Q: What does r2SCAN+U give for GaMoO4 (I41md)?
A: The B/G ratio is 2.11, the longitudinal sound velocity v_L is 7.75 km/s, the shear sound velocity is 4.18 km/s, the average elastic wave velocity v_m is 4.66 km/s, the Debye temperature (Θ_D) is 632 K and the glass limit of κ_lat is 1.9 W m-1 K-1.

Task: estimate the r²SCAN result for Cu6 Ga1 O8 (Fm-3m).
Answer: magnetization 0.064 T and spin polarization ratio at the Fermi level -85 %

Q: What does r²SCAN give for Pd3AgAu12 (P4/mmm)?
A: The imaginary part of the interband dielectric function at 3 eV is 8.5 and the imaginary part of the interband dielectric function at 5 eV is 5.0.

Q: What does r²SCAN give for La10 O3 Sn4 (I4/mmm)?
A: The plasma frequency ω_p is 3.10 eV, the RMS Fermi velocity is 3.41 ×10⁵ m/s, the bulk resistivity × electron mean free path is 18.6 ×10⁻¹⁶ Ω m², the lowest plasma frequency ω_p is 1.82 eV, the maximum plasma energy ħω_p is 3.58 eV and the ρλ product along the best axis is 14.2 ×10⁻¹⁶ Ω m².

Task: estimate the r2SCAN+U+rVV10 result for Br3 K1 V1 (P63/mmc).
Answer: distance between the nearest vanadium and bromine atoms 2.63 Å and distance between the nearest potassium and bromine atoms 3.66 Å

Q: What does r²SCAN give for SrCu2GeS4 (Pmn21)?
A: The Cu 3d orbital occupancy per atom is 9.8, the occupied Cu 3d band center relative to the valence band maximum is -1.77 eV, the Ge 4s orbital occupancy per atom is 1.2, the occupied Ge 4s band center relative to the valence band maximum is -10.90 eV, the Ge 4p orbital occupancy per atom is 2.2 and the S 3p orbital occupancy per atom is 4.9.

Task: estimate the r2SCAN+U result for Ca2 O6 Ti1 V1 (P21/c).
Answer: magnetic Curie temperature 25 K, T_MF 37 K, Θ_CW 37 K, magnon bandwidth 49 meV, magnon stiffness 59 meV Å² and exchange stiffness constant A_ex 0.22 pJ/m

Experiment gives CsGaSe3 (P21/c) an optical gap of 2.17 eV (at an unstated temperature, by diffuse reflectance, on a powder).
Q: What does HSE give for CsGaSe3 (P21/c)?
A: The calculated bandgap energy is 2.73 eV.

Task: estimate the r2SCAN+rVV10 result for Dy1 Na1 Se2 (R-3m).
Answer: elastic tensor component C11 101 GPa, elastic tensor component C12 25.4 GPa, elastic tensor component C13 24.0 GPa, elastic tensor component C33 64.2 GPa, elastic tensor component C44 27.3 GPa and elastic tensor component C14 6.7 GPa

Q: What does r2SCAN+U give for messelite Ca2Fe(PO4)2·2H2O?
A: The density-of-states mass of conduction electrons is 21 m_0, the CB effective density of states at 300 K is 2.5e+21 per cm³, the energy offset of the next same-spin conduction band is 0.06 eV, the density of states effective mass of holes is 30 m_0, the valence band effective density of states N_v at 300 K is 4.1e+21 per cm³ and the energy offset ΔE to the next same-spin valence band is 1.21 eV.

Task: estimate the r²SCAN result for As1 N1 Ti2 (R3m).
Answer: unscreened Drude plasma frequency ħω_p 2.39 eV, minimum Drude plasma frequency over polarization directions 2.19 eV, energy of the lowest plasmon mode 16.86 eV, solar-weighted absorptance of an optically thick sample 45 %, visible light transmittance of a 10 nm film 23 % and hyperbolic window width 0.00 eV

Task: estimate the r²SCAN result for ZrMnP (P21/m).
Answer: ΔE_f -1.08 eV atom⁻¹